DFT results

Compound; Symmetry; Case; Method; Remark; Result; lab value
tetragonal ZrO2; P4_2/nmc; +3.6% biaxial strain parallel to (001), zero out-of-plane strain; PBE; without LO-TO splitting; highest zone-center phonon 580 cm-1; unstrained ZrO2 (tetragonal, P42/nmc): highest zone-centre phonon 648 cm⁻¹ (powder, Raman spectroscopy)
α-CsCrCl3; P63/mmc; spins ferromagnetic; PBEsol; -; "density of states within about 0.2 eV of the Fermi level 0.641 states/eV per atom; spin polarisation near the Fermi level 100 %; largest spin moment on one atom 3.443 μB"; CsCrCl3 (phase not stated): ordered moment 3.2 μB (for Cr, neutron diffraction)
K2NiF4-type Sr2SnO4; I4/mmm; -; r2SCAN+rVV10; -; computed smallest direct gap 3.984 eV; Sr2SnO4 (Cmce): optical gap 4.6 eV (roughly, at an unstated temperature, by optical absorption)
hexagonal ordered GaTe0.5Se0.5; P-6m2; -2.4% uniaxial deformation along [11-20]; PBE+D3(BJ); -; "lattice constant c 16.37 Å; density 5.339 g/cm³; mean distance to the nearest neighbour 2.508 Å; shortest distance from Ga to its first shell of neighbours 2.437 Å; longest distance from Ga to its first shell of neighbours 2.638 Å; mean transverse strain 0.524 %"; -